Q: What does MACE-MPA-0 (machine-learned potential) give for tetragonal Al2Ga3As2Sb3 (I-4m2, tetragonal) (remark: without LO-TO splitting)?
A: The highest zone-center phonon frequency is 308 cm-1.

Q: What does PBEsol give for cubic PdPtFe6 (Fm-3m, cubic) (remark: without LO-TO splitting)?
A: The highest zone-center phonon frequency is 299 cm-1.

Q: What does MACE-MPA-0 (machine-learned potential) give for tetragonal ZnSc2CSn (P4/mmm, tetragonal) (remark: without LO-TO splitting)?
A: The highest zone-center phonon frequency is 485 cm-1.

Task: estimate the PET-OMAD-S (machine-learned potential) result for YPd4Cu2In (R-3m) (remark: without LO-TO splitting).
Answer: highest zone-center phonon frequency 206 cm-1

Q: What does PET-OMat-S (machine-learned potential) give for tetragonal PbGe3 (P-4m2, tetragonal) (on the lattice of SnGe3) (remark: without LO-TO splitting)?
A: The highest zone-center phonon frequency is 250 cm-1.

Task: estimate the MACE-MPA-0 (machine-learned potential) result for orthorhombic PbCo5 (Cmmm, orthorhombic) (remark: without LO-TO splitting).
Answer: highest zone-center phonon frequency 215 cm-1

Task: estimate the EAM (force field) result for Mo2Co2Al (Immm) (remark: without LO-TO splitting).
Answer: highest zone-center phonon frequency 418 cm-1

Task: estimate the PBEsol result for rhombohedral ScNaS2 (R-3m, rhombohedral) (remark: without LO-TO splitting).
Answer: highest zone-center phonon frequency 340 cm-1

Q: What does PET-OMat-S (machine-learned potential) give for tetragonal In4GdLa3 (P4/mmm, tetragonal) (remark: without LO-TO splitting)?
A: The highest zone-center phonon frequency is 112 cm-1.

Q: What does PBEsol give for orthorhombic Co5IrSc6 (Cmmm, orthorhombic) (remark: without LO-TO splitting)?
A: The highest zone-center phonon frequency is 330 cm-1.

Task: estimate the PBEsol result for tetragonal Sn2CuAg2 (I4/mmm, tetragonal) (remark: without LO-TO splitting).
Answer: highest zone-center phonon frequency 174 cm-1

Task: estimate the PET-OMat-S (machine-learned potential) result for cubic Mn3MgTe4 (P-43m, cubic) (remark: not the ground state; without LO-TO splitting).
Answer: highest zone-center phonon frequency 235 cm-1

Task: estimate the PET-MAD-S 1.6 (machine-learned potential) result for Mg2GaAl2 (P2/m) (remark: without LO-TO splitting).
Answer: highest zone-center phonon frequency 340 cm-1

Q: What does PBEsol give for phase III anhydrous sodium sulfate (remark: without LO-TO splitting)?
A: The highest zone-center phonon frequency is 1150 cm-1.
When Na2SO4 (thenardite, Fddd) is measured, the highest zone-centre phonon is 1154 cm⁻¹ (Raman spectroscopy).

Task: estimate the PET-MAD-S 1.6+D3(BJ) (machine-learned potential) result for Zn2Cd3SSe4 (Imm2) (remark: without LO-TO splitting).
Answer: highest zone-center phonon frequency 294 cm-1

Task: estimate the MACE-MPA-0 (machine-learned potential) result for rhombohedral Ca3SO6 (R-3, rhombohedral) (remark: without LO-TO splitting).
Answer: highest zone-center phonon frequency 702 cm-1

Q: What does rVV10 give for monoclinic C4Br6 (C2/m, monoclinic) (remark: without LO-TO splitting)?
A: The highest zone-center phonon frequency is 2201 cm-1.

Task: estimate the r²SCAN result for tetragonal Cd2ZrSb (I-4m2, tetragonal) (remark: without LO-TO splitting).
Answer: highest zone-center phonon frequency 164 cm-1

Task: estimate the PBEsol result for Hf5FeZn4 (P4/mmm) (remark: without LO-TO splitting).
Answer: highest zone-center phonon frequency 197 cm-1

Task: estimate the MACE-MPA-0 (machine-learned potential) result for cubic IrGe2 (Fm-3m, cubic) (remark: without LO-TO splitting).
Answer: highest zone-center phonon frequency 178 cm-1

Task: estimate the PET-OMat-S (machine-learned potential) result for orthorhombic Mg3Ni6V2Ta (Cmmm, orthorhombic) (remark: without LO-TO splitting).
Answer: highest zone-center phonon frequency 349 cm-1

Task: estimate the PBEsol result for hexagonal Hg2U (P6/mmm, hexagonal) (+1.2% biaxial strain in the (0001) plane) (remark: without LO-TO splitting).
Answer: highest zone-center phonon frequency 112 cm-1

Task: estimate the PET-MAD-S 1.6 (machine-learned potential) result for tetragonal GaHgCuIr (I-4m2, tetragonal) (remark: doubtful: it relaxed to a cell whose proportions differ from the given one's by over 8%; without LO-TO splitting).
Answer: highest zone-center phonon frequency 175 cm-1

Task: estimate the r2SCAN+D3(BJ) result for orthorhombic C5H5BrClN (Pca21, orthorhombic) (at 1.5 GPa) (remark: without LO-TO splitting).
Answer: highest zone-center phonon frequency 3245 cm-1

Q: What does PBEsol give for trigonal Ca3Al3Ge2NbO14 (P321, trigonal) (remark: without LO-TO splitting)?
A: The highest zone-center phonon frequency is 846 cm-1.

Task: estimate the PET-OMat-S (machine-learned potential) result for Cd4Hg2S5Se (P3m1) (remark: without LO-TO splitting).
Answer: highest zone-center phonon frequency 278 cm-1

Task: estimate the PBEsol result for Cs3AgGe4 (Pmmn) (remark: without LO-TO splitting).
Answer: highest zone-center phonon frequency 267 cm-1

Q: What does HISS give for cubic ordered Mg0.25Zn0.75Se (P-43m, cubic) (remark: without LO-TO splitting)?
A: The highest zone-center phonon frequency is 304 cm-1.

Q: What does SevenNet-l3i5 (machine-learned potential) give for tetragonal AgCaSe2 (P4/mmm, tetragonal) (remark: without LO-TO splitting)?
A: The highest zone-center phonon frequency is 233 cm-1.

Task: estimate the PET-MAD-S 1.6+D3(BJ) (machine-learned potential) result for monoclinic C8H12 (C2/c, monoclinic) (at 6 GPa) (remark: without LO-TO splitting).
Answer: highest zone-center phonon frequency 3285 cm-1

Task: estimate the PET-OMat-S (machine-learned potential) result for rhombohedral CdGe2 (R-3m, rhombohedral) (remark: without LO-TO splitting).
Answer: highest zone-center phonon frequency 197 cm-1

Q: What does MACE-MPA-0 (machine-learned potential) give for rhombohedral Ta3Sb2 (R-3m, rhombohedral) (remark: without LO-TO splitting)?
A: The highest zone-center phonon frequency is 168 cm-1.